C₇H₆N₄Te [P1̄, #2] by DD-RSH-CAM → calculated direct gap Eg,dir 3.834 eV
Ba₂OTe [P4/nmm, #129], -2% biaxial strain parallel to (001) by SCAN0 → calculated direct gap Eg,dir 3.498 eV, median of the optical transition energies 7.478 eV [observed: unstrained Ba2OTe (P4/nmm): optical gap = 3.0 eV (approximate value)]
LiIn2Se3I [Cm] by HSE12s → calculated direct gap Eg,dir 2.322 eV
Na2Ba2UO2S4 [P-1], +4.5% biaxial strain in the (001) plane by hybrid DFT (HSE06) → calculated direct gap Eg,dir 2.695 eV
ordered Si₀.₅Ge₀.₅ [P3m1, #156] by DFT (PBEsol) → calculated direct gap Eg,dir 0.646 eV
Sb2SSe2 [P-3m1] by HLE16 → calculated direct gap Eg,dir 0.684 eV [observed: Sb2SSe2 (alloy, Pnma): band gap = 1.25 eV (nanostructure, optical absorption)]
Bi₂Te₃O₁₀ [C2/c, #15], -0.75% biaxial strain parallel to (001) by hybrid DFT (HSE06) → calculated direct gap Eg,dir 4.065 eV
C16H10ZnN4O2 [P-1] by rVV10 → calculated direct gap Eg,dir 2.403 eV
Cu₂HgGeSe₃Te [Cm, #8], [010] axis strained uniaxially by +3.6% by hybrid DFT (HSE06) (remark: doubtful) → calculated direct gap Eg,dir 0.284 eV
SnSi3O8 [Cmmm] by DFT (r2SCAN) → calculated direct gap Eg,dir 4.172 eV
uranium oxide UO₃ [P6/mmm, #191] by HISS → calculated direct gap Eg,dir 2.507 eV, median of the optical transition energies 5.952 eV [observed: UO3 (P21): band gap = 2.17 eV (experimental value quoted from Idriss)]
Mg₃Zn₃S₄Se₂ [P3m1, #156], [11̄00] axis strained uniaxially by -1% by hybrid DFT (HSE06) → calculated direct gap Eg,dir 3.038 eV, harmonic mean of the directional hole effective masses 0.511 m₀, E_strain 0.519 meV atom⁻¹, stress along the uniaxial loading direction (positive for tension) -0.676 GPa
CsSrP [P4/nmm] by r²SCAN+D4 → calculated direct gap Eg,dir 1.821 eV
yttrium iodide YI₃, ultrathin sheet, at the lattice parameters of NpI₃ by hybrid DFT (HSE06) → calculated direct gap Eg,dir 2.938 eV, harmonic mean of the directional hole effective masses 0.644 m₀
antiperovskite Sr₃GeO [Pnma, #62], at 6 GPa by DFT (PBEsol) (remark: doubtful: the gap is so narrow that the bands may be crossed or inverted) → calculated direct gap Eg,dir 0.076 eV
Zr₄O₄TeS₃ [I4mm, #107] by DFT (LDA) → calculated direct gap Eg,dir 0.900 eV